{"compound": "cubic germanium monoselenide", "method": "PBE", "density [g/cc]": 5.565, "average distance from each atom to its closest neighbor [Å]": 2.828, "lattice parameter a [Å]": 5.656, "mean Se-site bond distance (CN = 6) [Å]": 2.828, "experimental value": "a = 5.73 Å (high-temperature cubic B1); GeSe (orthorhombic, Pnma): density = 5.6 g/cm³ (298 K)"}
{"compound": "AlWNb", "space_group": "P-6m2, No. 187", "method": "PBEsol", "density [g/cc]": 10.23, "average distance from each atom to its closest neighbor [Å]": 2.667, "lattice parameter a [Å]": 4.598, "lattice constant c [Å]": 2.691, "mean Nb-site bond distance (CN = 11) [Å]": 2.837}
{"compound": "zinc-blende SiGe", "method": "PBEsol", "density [g/cc]": 3.898, "average distance from each atom to its closest neighbor [Å]": 2.406}
{"compound": "MgCa2Li", "space_group": "Fm-3m, No. 225", "system": "biaxially strained by -0.5% in the (001) plane", "method": "PBE", "density [g/cc]": 1.476, "average distance from each atom to its closest neighbor [Å]": 3.440, "minimum first-shell distance around Li [Å]": 3.440, "maximum first-shell bond length around lithium [Å]": 3.440, "strain perpendicular to the (001) plane [%]": 0.696}
{"compound": "Sn4C3Ge", "space_group": "P3m1", "method": "rev-vdW-DF2", "density [g/cc]": 6.378, "average distance from each atom to its closest neighbor [Å]": 2.261, "lattice parameter a [Å]": 3.709, "lattice constant c [Å]": 12.75, "mean radius of the first coordination shell around the tin site [Å]": 2.240}
{"compound": "SnO2", "space_group": "P42/nmc", "method": "LDA", "density [g/cc]": 7.517, "average distance from each atom to its closest neighbor [Å]": 2.026, "lattice parameter a [Å]": 3.537, "lattice constant c [Å]": 5.322, "mean Sn-site bond distance (CN = 4) [Å]": 2.026, "experimental value": "SnO2 (P42/mnm): density = 6.95 g/cm³ (298 K)"}
{"compound": "AsNbO4", "space_group": "Cmcm, No. 63", "method": "PBE", "density [g/cc]": 4.659, "average distance from each atom to its closest neighbor [Å]": 1.893, "lattice parameter a [Å]": 7.106, "lattice constant b [Å]": 7.493, "lattice constant c [Å]": 6.207, "mean Nb-site bond distance (CN = 6) [Å]": 2.008}
{"compound": "RuCoSi2", "space_group": "P4/mmm", "method": "PBE", "density [g/cc]": 7.652, "average distance from each atom to its closest neighbor [Å]": 2.456, "lattice parameter a [Å]": 2.902, "lattice constant c [Å]": 5.569, "mean Ru-site bond distance (CN = 14) [Å]": 2.674}
{"compound": "Sn2C3", "space_group": "R3m, No. 160", "method": "rVV10", "density [g/cc]": 6.108, "average distance from each atom to its closest neighbor [Å]": 1.923, "lattice parameter a [Å]": 3.185, "lattice constant c [Å]": 50.76, "mean radius of the first coordination shell around the tin site [Å]": 2.236}
{"compound": "Sn2Pd3Ni3", "space_group": "Pm, No. 6", "method": "PBE", "density [g/cc]": 10.26, "average distance from each atom to its closest neighbor [Å]": 2.669, "lattice parameter a [Å]": 4.691, "lattice constant b [Å]": 4.466, "lattice constant c [Å]": 5.663, "lattice angle β of the conventional cell [degrees]": 90.41}
{"compound": "NaCl-type cadmium telluride", "method": "PBE", "density [g/cc]": 6.996, "average distance from each atom to its closest neighbor [Å]": 3.054, "lattice parameter a [Å]": 6.108, "mean Cd-site bond distance (CN = 6) [Å]": 3.054, "experimental value": "CdTe (F-43m): density = 5.854 g/cm³ (single crystal, 293 K)"}
{"compound": "gallium(III) phosphide (GaP)", "method": "PBE", "density [g/cc]": 4.015, "average distance from each atom to its closest neighbor [Å]": 2.383, "lattice parameter a [Å]": 5.502, "mean P-site bond distance (CN = 4) [Å]": 2.383, "experimental value": "density = 4.13 g/cm³ (theoretical density), a = 5.45 Å (zincblende, table headed low temperature)"}
{"compound": "CuAu-ordered Ga2SbAs", "space_group": "P-4m2", "method": "r2SCAN", "density [g/cc]": 5.425, "average distance from each atom to its closest neighbor [Å]": 2.529, "lattice parameter a [Å]": 4.175, "lattice constant c [Å]": 5.902, "mean Sb-site bond distance (CN = 4) [Å]": 2.616}
{"compound": "Fe2LaBaO6", "space_group": "Fm-3m, No. 225", "system": "alternating spin-up and spin-down (111) planes", "method": "PBEsol", "density [g/cc]": 6.766, "average distance from each atom to its closest neighbor [Å]": 2.112}
{"compound": "Ni4Hf3", "space_group": "R-3, No. 148", "method": "PBE", "density [g/cc]": 11.89, "average distance from each atom to its closest neighbor [Å]": 2.554, "lattice parameter a [Å]": 11.92, "lattice constant c [Å]": 5.243, "mean Hf-site bond distance (CN = 10) [Å]": 2.762}
{"compound": "perovskite potassium nickel trifluoride", "system": "biaxially strained by -0.75% in the (001) plane", "method": "PBE", "remark": "not the ground state", "density [g/cc]": 3.852, "average distance from each atom to its closest neighbor [Å]": 2.192, "minimum first-shell distance around Ni [Å]": 2.020, "maximum first-shell bond length around nickel [Å]": 2.045, "strain perpendicular to the (001) plane [%]": 0.499, "experimental value": "unstrained KNiF3 (perovskite, Pm-3m): density = 3.99 g/cm³"}
{"compound": "NaBr2Cl", "space_group": "P4/mmm, No. 123", "method": "PBEsol", "density [g/cc]": 2.878, "average distance from each atom to its closest neighbor [Å]": 2.567, "lattice parameter a [Å]": 3.937, "lattice constant c [Å]": 8.126, "mean Na-site bond distance (CN = 4) [Å]": 2.784}
{"compound": "Lu2GaAlO6", "space_group": "Cm", "method": "PBEsol", "density [g/cc]": 7.272, "average distance from each atom to its closest neighbor [Å]": 1.876, "lattice parameter a [Å]": 12.95, "lattice constant b [Å]": 3.250, "lattice constant c [Å]": 5.991, "lattice angle β of the conventional cell [degrees]": 100.6}
{"compound": "Cd4SeTe3", "space_group": "Pmm2, No. 25", "method": "r2SCAN", "density [g/cc]": 5.635, "average distance from each atom to its closest neighbor [Å]": 2.753, "lattice parameter a [Å]": 4.568, "lattice constant b [Å]": 9.142, "lattice constant c [Å]": 6.432, "shortest interatomic distance involving Cd [Å]": 2.678}
{"compound": "Sc2Cu2S3Se", "space_group": "C2, No. 5", "method": "PBEsol", "density [g/cc]": 3.860, "average distance from each atom to its closest neighbor [Å]": 2.343, "lattice parameter a [Å]": 12.52, "lattice constant b [Å]": 5.515, "lattice constant c [Å]": 5.362, "lattice angle β of the conventional cell [degrees]": 114.3}
{"compound": "magnesium dititanate (MgTi2O5)", "space_group": "Pmmn, No. 59", "method": "PBE", "density [g/cc]": 3.317, "average distance from each atom to its closest neighbor [Å]": 1.867, "lattice parameter a [Å]": 3.369, "lattice constant b [Å]": 12.15, "lattice constant c [Å]": 4.891, "shortest interatomic distance involving Ti [Å]": 1.734, "experimental value": "MgTi2O5 (Cmcm): density = 3.58 g/cm³"}
{"compound": "sodium indate (NaInO2)", "space_group": "R-3m, No. 166", "method": "PBE", "density [g/cc]": 5.448, "average distance from each atom to its closest neighbor [Å]": 2.295, "lattice parameter a [Å]": 3.285, "lattice constant c [Å]": 16.61, "mean In-site bond distance (CN = 6) [Å]": 2.237, "experimental value": "a = 3.235 Å (rhombohedral delafossite, hexagonal setting)"}
{"compound": "3C-silicon carbide", "system": "-1.5% [001] uniaxial strain", "method": "PBE", "density [g/cc]": 3.194, "average distance from each atom to its closest neighbor [Å]": 1.892, "minimum first-shell distance around C [Å]": 1.892, "maximum first-shell bond length around carbon [Å]": 1.892, "mean ε_trans [%]": 0.388, "experimental value": "unstrained SiC (β (3C), F-43m): density = 3.21 g/cm³ (293 K)"}
{"compound": "MgMnOSe", "space_group": "Pm", "method": "PBE", "density [g/cc]": 4.710, "average distance from each atom to its closest neighbor [Å]": 2.261, "lattice parameter a [Å]": 6.254, "lattice constant b [Å]": 3.315, "lattice constant c [Å]": 6.477, "lattice angle β of the conventional cell [degrees]": 113.8}
{"compound": "HgCsSb", "space_group": "P6_3/mmc, No. 194", "method": "PBEsol", "density [g/cc]": 6.442, "average distance from each atom to its closest neighbor [Å]": 3.205, "lattice parameter a [Å]": 4.845, "lattice constant c [Å]": 11.54, "mean Cs-site bond distance (CN = 12) [Å]": 4.019}
{"compound": "Nb2S3Te", "space_group": "P-3m1, No. 164", "method": "PBE+D3(BJ)", "density [g/cc]": 5.588, "average distance from each atom to its closest neighbor [Å]": 2.518, "lattice parameter a [Å]": 3.380, "lattice constant c [Å]": 24.60, "mean Nb-site bond distance (CN = 6) [Å]": 2.549}
{"compound": "cubic perovskite barium tin oxide", "method": "PBEsol", "density [g/cc]": 7.140, "average distance from each atom to its closest neighbor [Å]": 2.239, "lattice parameter a [Å]": 4.135, "mean Sn-site bond distance (CN = 6) [Å]": 2.068, "experimental value": "density = 7.24 g/cm³ (cubic, 298 K), a = 4.112 Å (cubic perovskite)"}
{"compound": "rutile-type tungsten dioxide", "method": "PBE+D3(BJ)", "density [g/cc]": 10.69, "average distance from each atom to its closest neighbor [Å]": 1.978, "lattice parameter a [Å]": 4.987, "lattice constant c [Å]": 2.695, "shortest interatomic distance involving W [Å]": 1.978, "experimental value": "WO2 (P21/c): density = 10.8 g/cm³"}
{"compound": "yttrium orthoaluminate (YAlO3)", "space_group": "R-3c, No. 167", "method": "PBEsol", "density [g/cc]": 5.433, "average distance from each atom to its closest neighbor [Å]": 1.954, "lattice parameter a [Å]": 5.251, "lattice constant c [Å]": 12.59, "shortest interatomic distance involving Al [Å]": 1.886, "experimental value": "YAlO3 (perovskite, Pnma): density = 5.35 g/cm³ (from unit-cell volume)"}
{"compound": "MnPTe3", "space_group": "C2, No. 5", "method": "rev-vdW-DF2", "density [g/cc]": 5.945, "average distance from each atom to its closest neighbor [Å]": 2.492, "lattice parameter a [Å]": 7.336, "lattice constant b [Å]": 11.15, "lattice constant c [Å]": 6.838, "lattice angle β of the conventional cell [degrees]": 110.6}
{"compound": "iodargyrite (silver(I) iodide)", "method": "PBE", "density [g/cc]": 5.353, "average distance from each atom to its closest neighbor [Å]": 2.870, "lattice parameter a [Å]": 4.685, "lattice constant c [Å]": 7.662, "mean Ag-site bond distance (CN = 4) [Å]": 2.871, "experimental value": "density = 5.67 g/cm³ (β, wurtzite), a = 4.58, c = 7.49 Å (hexagonal, X-ray diffraction)"}
{"compound": "TaSbS5", "space_group": "Cmcm, No. 63", "method": "PBEsol", "density [g/cc]": 3.209, "average distance from each atom to its closest neighbor [Å]": 2.354, "lattice parameter a [Å]": 8.880, "lattice constant b [Å]": 11.40, "lattice constant c [Å]": 9.463, "mean S-site bond distance (CN = 2) [Å]": 2.433}